Simulation summary

[MEAM (force field)] iron palladium (FePd) (P63/mmc, hexagonal), (10-10) facet, thickness t = 7.0 Å: surface energy per unit area = 1.83 J/m2
[RPBE] LaY2AlO6 (Cmc21, orthorhombic) (remark: doubtful: it includes the strain energy of another functional's geometry): enthalpy of mixing ΔH_mix from the Cmc21 end members La3AlO6 and Y3AlO6 = 7.910 meV/atom
[AM05] KLaTi2O6 (Cm, monoclinic), In incorporated on the Ti sublattice (site 2 of 2), substitution level 1/6 (remark: doubtful: it includes the strain energy of another functional's geometry): substitution energy E_sub = 6.80 eV
[vdW-DF-cx] In3GaP3As (Pm): cell volume per atom = 25.5 A^3/atom
[DFT (PBE)] Mg3ScAg4 (Im-3m) (remark: doubtful: the average over energy may be far from the value at the Fermi level itself, and can even change the other way): mean density of states in a window of roughly ±0.4 eV centred on EF = 0.599 states/eV per atom
[DFT (PBEsol)] TaMo3Se8, neutral Se vacancy (site 4 of 4) in a sheet, 36-atom cell: mean density of states in a window of roughly ±0.4 eV centred on EF = 0.423 states/eV per atom
[r2SCAN meta-GGA] tantalum disulfide (TaS2), two-dimensional (2D) nanosheet: mean density of states in a window of roughly ±0.4 eV centred on EF = 0.614 states/eV per atom
[rev-vdW-DF2] orthorhombic germanium monosulfide (Pnma, orthorhombic), two-dimensional (2D) nanosheet, 2-layer slab: energy of cleavage = 0.51 J/m2
[mBJ] LiCaP (P31m), Mg substituting for Li, 1 in 9 (remark: doubtful): net magnetic moment of the simulation cell (spin only) = 0.247 μ_B, maximum local spin moment = 0.013 μ_B
[DFT (PBEsol)] Nb2CN (Pm, monoclinic), W incorporated on the Nb sublattice (site 5 of 8), substitution level 1/16 (remark: doubtful: the cells may differ in a second way, such as a distortion that only some of them made, so their differences needn't come from the stated change): mean density of states in a window of roughly ±0.4 eV centred on EF = 0.384 states/eV per atom
[DFT (PBE)] MoNiSi (F-43m), (110) surface, 5.9 Å film: surface energy per unit area = 1.73 J/m2
[DFT (PBEsol)] CaC2-I (I4/mmm), (110) surface, 8.1 Å film: surface energy per unit area = 0.43 J/m2
[r2SCAN meta-GGA] TiBr3Cl (C2, monoclinic): hole effective mass mh* harmonically averaged over directions = 1.089 m_0
[DFT (PBEsol)] Ni2CuSn (Ama2), (100) surface, 4.2 Å film: mean NN distance = 2.485 angstrom, height difference between the highest and lowest nuclei in the film = 2.608 angstrom, shortest interatomic distance d_min = 2.394 angstrom
[r2SCAN meta-GGA] (11-20)-oriented TaSi3C4 surface (P3m1, trigonal), thickness t = 7.9 Å: work function φ = 4.17 eV
[DFT (PBEsol)] Au3CdPb (P3m1, trigonal): mean density of states in a window of roughly ±0.4 eV centred on EF = 0.310 states/eV per atom
[DFT-LDA] Sn2GeSeTe2 (P3m1) (remark: doubtful: it includes the strain energy of another functional's geometry): formation enthalpy = -0.22 eV atom⁻¹
[mBJ] nickel orthotitanate (Ni2TiO4) (Fd-3m, cubic), Al incorporated on the Ti sublattice, 25% Al-doped: net magnetic moment of the simulation cell (spin only) = 15 μ_B, maximum local spin moment = 1.713 μ_B
[vdW-DF-cx] portlandite (CaH2O2): formation enthalpy = -2.02 eV atom⁻¹; vs measured: formation enthalpy = -984.81 kJ/mol (291 K, from sum of reaction enthalpies)
[DFT (PBEsol)] Ta2PdS6, two-dimensional (2D) nanosheet: calculated VBM–CBM gap = 0.00 eV
[DFT (PBEsol)] molybdenum monocarbide (MoC) (P63/mmc, hexagonal), (10-10) facet, thickness t = 7.5 Å: work function φ = 4.65 eV; vs measured: MoC (phase not stated): work function = 3.8 eV
[mBJ] beta-indium monoselenide: calculated width of the largest electronic gap close to EF = 1.282 eV, calculated energy gap between occupied and unoccupied states = 1.282 eV; vs measured: band gap = 1.27 eV (300 K, optical absorption)
[DFT (PBE)] Ba2ZrTiO6 (Fm-3m, cubic), N incorporated on the O sublattice, 16.7% N-doped: net magnetic moment of the simulation cell (spin only) = 1 μ_B, maximum local spin moment = 0.589 μ_B
[r2SCAN meta-GGA] (001)-oriented simple cubic germanium surface, thickness t = 8.1 Å: work function φ = 4.53 eV; vs measured: Ge (Fd-3m): work function = 4.77 eV ((001) face)